TM predicts that Pb4CdTe5 in I4/m, tetragonal has a volume per atom of 32.4 A^3/atom.
LDA gives Al4P2AsSb in Amm2 (+1.5% biaxial strain in the (001) plane) a volume per atom of 22.9 A^3/atom.
MACE-MPA-0 (machine-learned potential) predicts that VMo5Ge2 in P-4m2, tetragonal has a volume per atom of 15.0 A^3/atom.
In experiments on unstrained NbNO (P21/c), the volume is 10.65 Å³/atom (diffraction). r2SCAN+D3(BJ) predicts that baddeleyite-type NbNO in P2_1/c, monoclinic (+1.5% isotropic strain within the (010) plane) has a volume per atom of 10.8 A^3/atom.
optB88-vdW predicts that KTlO2 in R-3m, rhombohedral has a volume per atom of 16.3 A^3/atom.
Experimentally, Nb3Au (Pm-3n) has a volume of 17.66 Å³/atom (diffraction). SevenNet-0 (machine-learned potential) gives Nb3Au in P4/mmm, tetragonal (remark: doubtful: it relaxed to a cell whose proportions differ from the given one's by over 8%) a volume per atom of 18.4 A^3/atom.
MACE-MPA-0 (machine-learned potential) gives In3AlN4 in R3m a volume per atom of 14.7 A^3/atom.
r²SCAN gives TiV3O6 in R3, rhombohedral a volume per atom of 10.2 A^3/atom.